Calculated properties

With r2SCAN+rVV10, we obtain for tetragonal Fe5 Li2 S8 (P-4, no. 81) a total magnetic moment per atom of 0.27 μB per atom.
With r2SCAN+U, we obtain for Li2MnF4 (I4/mmm) a formation energy of -3.00 eV atom⁻¹.
Calculations on hexagonal Ni2 Si1 (P-62m, no. 189) (no spin) with DFT-r2SCAN yield an average volume per atom of 10.7 Å3/atom. In experiments on Ni2 Si1 (P63/mmc), the volume is 10.22 Å³/atom (diffraction).
Calculations on triclinic C2 Cl9 Pr5 (P-1, no. 2) with r2SCAN+rVV10 yield an average volume per atom of 23.8 Å3/atom. As measured, C2 Cl9 Pr5 (P-1) has a volume of 23.61 Å³/atom (diffraction).
With DFT-r2SCAN, we obtain for monoclinic Ag1 F4 Li1 (P2₁/c, no. 14) an average volume per atom of 12.4 Å3/atom.
Calculations on Th2AlH4 (I4/mcm) with r2SCAN+D4 yield a crystallographic density Dx of 8.74 g/cc, a decomposition energy (negative if stable) of 37 meV atom⁻¹ and an electronic DOS g(EF) of 0.21 per eV per atom.
With DFT-PBE, we obtain for tetragonal Fe1 Ge3 La1 (I4mm, no. 107) an average volume per atom of 19.1 Å3/atom. In experiments on Fe1 Ge3 La1 (I4mm), the volume is 19.01 Å³/atom (295 K, diffraction).
Calculations on trigonal Be2 N2 Yb1 (P-3m1, no. 164) with DFT-r2SCAN yield an average volume per atom of 9.1 Å3/atom.
With DFT-HSE06, we obtain for tetragonal Bi2 O6 Ti1 Zn1 (P4mm, no. 99) a formation energy of -1.78 eV atom⁻¹.
Calculations on NaHgF4 (I-4m2) with DFT-HSE06 yield a maximum local magnetic moment of 0.34 Bohr magnetons, a spontaneous magnetization of 0.00 T and an E(lowest non-FM order) − E(FM) of -4 meV per magnetic atom.
With DFT-r2SCAN, we obtain for orthorhombic Cu1 Fe2 Li1 S2 Te2 (P222₁, no. 17) an average volume per atom of 22.6 Å3/atom.
With DFT-HSE06, we obtain for monoclinic Al1 S2 Tl1 (C2/c, no. 15) a calculated minimum direct energy gap of 2.55 eV.